Calculated properties

[r²SCAN + SOC] P3RbZn4 (space group P4/mmm, No. 123), electrons in the conduction band (remark: The undoped crystal's own electrons and holes change the coefficient by 10 μV/K or more up to 10¹⁸ per cm³ at 600 K and up to 10¹⁹ at 900 K, and the second set's often at heavier doping and lower temperature too. Those values hang on the gap, and on giving electrons and holes the same relaxation time. r2SCAN usually makes a gap too narrow. HSE06 gives these bands a gap of 0.96 eV): (PF/τ)_max (300 K) = 5.6 ×10¹⁰ W/(m K² s), (PF/τ)_max (600 K) = 11 ×10¹⁰ W/(m K² s), (PF/τ)_max (900 K) = 15 ×10¹⁰ W/(m K² s)
[DFT-HSE06] CuDySn (space group P63mc, No. 186): Seebeck coefficient α at 300 K without doping = -10 μV K⁻¹, Seebeck coefficient α at 600 K without doping = -19 μV K⁻¹, Seebeck coefficient α at 900 K without doping = -25 μV K⁻¹
[DFT-r2SCAN] B3C2Nb4 (space group Cmcm, No. 63): root mean square displacement (RMSD) of C along the crystallographic a axis at 298 K = 0.059 angstrom, rms displacement u_rms of C along [010] at T = 298 K = 0.057 angstrom, rms thermal displacement of C atoms parallel to c at 298 K = 0.059 angstrom
[DFT-r2SCAN] pyrite-type GeN2 (space group Pa-3): rate of change of the top mode's frequency with pressure = 3.8 cm-1/GPa, Grüneisen parameter of the highest-frequency mode = 1.06, γ_min for phonon modes with ω ≥ 50 cm-1 = 0.77, B0 = 274 GPa; vs experiment: bulk modulus = 284 GPa